Calculations on Ta3VN2 (#156) with r²SCAN yield a calculated bandgap energy of 0.00 eV. Calculations on Pb3Zn2S3Te2 (#160) with HSE06 yield a volume of 26.7 Å³ per atom. Calculations on HfPt2Ni (I4/mmm) with r²SCAN yield a product of resistivity and electron mean free path in the ab plane of 15.85 10⁻¹⁶ Ω m² and a product of resistivity and electron mean free path along the c direction of 13.77 10⁻¹⁶ Ω m². Calculations on NaRbTeSe (#156) with HSE06 yield a calculated density of 3.442 g/cm³, a mean nearest-neighbour distance of 2.982 Å, a cell parameter a of 5.439 Å, a lattice constant c of 5.933 Å and a mean bond length between the Na site and its 12 nearest neighbours of 3.942 Å. Calculations on In4AlGaP2Sb4 (#1) with PET-OMat-S (machine-learned potential) yield a bulk modulus K of 47 GPa. With r²SCAN, we obtain for CuAu-ordered copper aluminium disulphide a calculated bandgap energy of 1.99 eV. When CuAlS2 (chalcopyrite, I-42d) is measured, the band gap is 3.49 eV (direct). Calculations on MgCdZn4O6 (#156) with PET-OMAD-S (machine-learned potential) (remark: without LO-TO splitting) yield an ω_max(Γ) of 601 cm⁻¹. Calculations on MnCo2Pb3 (#65) (lattice fixed to that of MnCo2Sn3) with PBEsol yield a net magnetization of 0.55 Bohr magnetons per atom. With rVV10, we obtain for SbI3Br2Cl6 (#2) (6 GPa) a minimum optical phonon frequency ω_min at the Γ point (imaginary modes negative) of 60.96 cm⁻¹. With r²SCAN, we obtain for CuAs (#164) a density of states N(E) averaged over approximately E_F ± 0.2 eV of 0.372 states/eV per atom, a ⟨v_F⟩ of 7.663 10⁵ m/s, an intraband plasma frequency ω_p (isotropic average) of 6.205 eV, a basal-plane Drude plasma energy ħω_p of 6.660 eV, a Drude ħω_p (c-axis component) of 5.176 eV and a direction-averaged ρλ of 11.06 10⁻¹⁶ Ω m². With r²SCAN, we obtain for Ag2Zn2AlGaTe6 (#1) (6 GPa) (remark: without LO-TO splitting) an ω_max(Γ) of 364 cm⁻¹. Calculations on ScSbO4 (#65) with r²SCAN yield a cell parameter a of 6.611 Å, a length of lattice vector b of 6.887 Å, a lattice constant c of 3.138 Å, a calculated density of 5.362 g/cm³ and a mean nearest-neighbour distance of 1.996 Å. Calculations on TiPtGe (#187) with PBEsol yield a room-temperature resistivity of 35.6 μΩ cm. In experiments on TiPtGe (Pnma), the resistivity is 1085 μΩ cm (polycrystal, 300 K, four-probe). With r²SCAN, we obtain for MgAs2 (#98) a volume of 24.1 Å³ per atom. With r²SCAN, we obtain for tetragonal barium lead oxide (ε_biax = -2% in the (100) plane) a lattice constant c of 8.533 Å, a calculated density of 8.464 g/cm³, a mean nearest-neighbour distance of 2.261 Å, a shortest Ba–X distance (X in the first shell) of 2.753 Å, a longest Ba bond length in the first coordination shell of 3.061 Å and an out-of-plane strain normal to (100) of 1.757 %. As measured, unstrained BaPbO3 (perovskite type) has a density of 8.352 g/cm³ (X-ray cell volume). With GAM, we obtain for δ-NiIn a volume of 16.0 Å³ per atom.